Calculated properties

rVV10 predicts that C₆H₁₆CoN₁₀O₈ [P1̄, no. 2] (+1.2% biaxial strain in the (001) plane) has a net spin moment of 0.07 μB/atom. DFT (r2SCAN) gives FeCoPt [P6₃/mmc, no. 194] (at 6 GPa) a net spin moment of 1.71 μB/atom. MS-B86bl gives Fe3Mo [Pm-3n] (on the lattice of CrFe3) (remark: doubtful) a net spin moment of 1.41 μB/atom. DFT (r2SCAN) predicts that VPb₂ [P6₂22, no. 180] (remark: not the ground state) has a net spin moment of 1.08 μB/atom. DFT (PBEsol) gives Mn₄Fe₈NiPd [C2, no. 5] (remark: doubtful) a net spin moment of 0.57 μB/atom. HSE03 gives MnZnGa4O8 [F-43m] (+2% biaxial strain in the (111) plane) a net spin moment of 0.36 μB/atom. DFT (PBEsol) predicts that Lu₂Fe₂O₃Se₂ [I4/mmm, no. 139] has a net spin moment of 0.69 μB/atom. DFT (r2SCAN) predicts that Cu3Au-type VPt₃ (remark: doubtful) has a net spin moment of 0.33 μB/atom. Experiment gives VPt3 (Pm-3m) a saturation moment per atom of 0.025 μB (4.2 K, high-field magnetization to 150 kOe). DFT-LDA gives manganese(II) carbonate [P2/c, no. 13] (spins 120° spiral) a net spin moment of 0.00 μB/atom. DFT (PBEsol) gives Hf₂FeAl [P4/mmm, no. 123] a net spin moment of 0.22 μB/atom. DFT (PBEsol) predicts that Ca₂CoAu₃ [C2/m, no. 12] has a net spin moment of 0.00 μB/atom. TASK predicts that Cd₃MnS₃Se [Amm2, no. 38] (+2% biaxial strain in the (001) plane, other dimensions held) has a net spin moment of 0.62 μB/atom. SOGGA predicts that Hf₂TiVO₈ [Imm2, no. 44] has a net spin moment of 0.08 μB/atom. SOGGA gives VNiSi [P6̄2m, no. 189] (remark: not the ground state) a net spin moment of 0.17 μB/atom. AM05 gives Zr₂FeIn [P4/mmm, no. 123] a net spin moment of 0.18 μB/atom. DFT (r2SCAN) gives FeCo₇ [P6̄m2, no. 187] a net spin moment of 1.89 μB/atom. HSEsol gives Fe₆In₂N [P4/mmm, no. 123] (remark: doubtful: the cells may be in different spin or electronic states, so their differences needn't come from the stated change) a net spin moment of 1.74 μB/atom. MGGAC gives Mo₂VTe₆ [C2/m, no. 12] a net spin moment of 0.20 μB/atom. DFT (PBEsol) gives MoPd₄Ni₃ [I4/mmm, no. 139] (at 6 GPa) a net spin moment of 0.06 μB/atom. DFT-LDA gives TiMnPdCd [Pmmm, no. 47] (remark: doubtful) a net spin moment of 0.26 μB/atom. DFT (PBEsol) gives PdNi₃ [Imm2, no. 44] (spins ferromagnetic) a net spin moment of 0.56 μB/atom. As measured, Ni0.75Pd0.25 (alloy, Fm-3m) has a saturation moment per atom of 0.59 μB. DFT (PBEsol) gives CoRh [Pnma, no. 62] a net spin moment of 0.98 μB/atom. MS-PBEl predicts that Nb2Fe3Co [P63/mmc] (at 12 GPa) (remark: doubtful) has a net spin moment of 0.45 μB/atom. HSE12s predicts that Co6AgAl2 [Fmmm] has a net spin moment of 1.28 μB/atom. optPBE-vdW gives FeNi₂Au [R3̄m, no. 166] a net spin moment of 1.00 μB/atom. DFT (PBEsol) gives EuZnSbF [P4/nmm, no. 129] a net spin moment of 1.73 μB/atom. DFT (r2SCAN) predicts that Mn6C2O [P42/mnm] has a net spin moment of 1.99 μB/atom. DFT-LDA predicts that copper cobalt tin selenide [I4̄2m, no. 121] has a net spin moment of 0.34 μB/atom. DFT (r2SCAN) gives iron distannide [I4/mcm, no. 140] (+4.5% shear strain between [100] and [001]) a net spin moment of 0.60 μB/atom. DFT (r2SCAN) predicts that Sr₂CrTaO₆ [P4/mbm, no. 127] (remark: not the ground state) has a net spin moment of 0.30 μB/atom. DFT (r2SCAN) predicts that β-manganese(II) pyrovanadate [C2/m, no. 12] (-1.6% biaxial strain in the (001) plane) has a net spin moment of 0.91 μB/atom. DFT-LDA gives Fe2Pt3Pd2 [C2/m] (spins 120° spiral) a net spin moment of 0.00 μB/atom.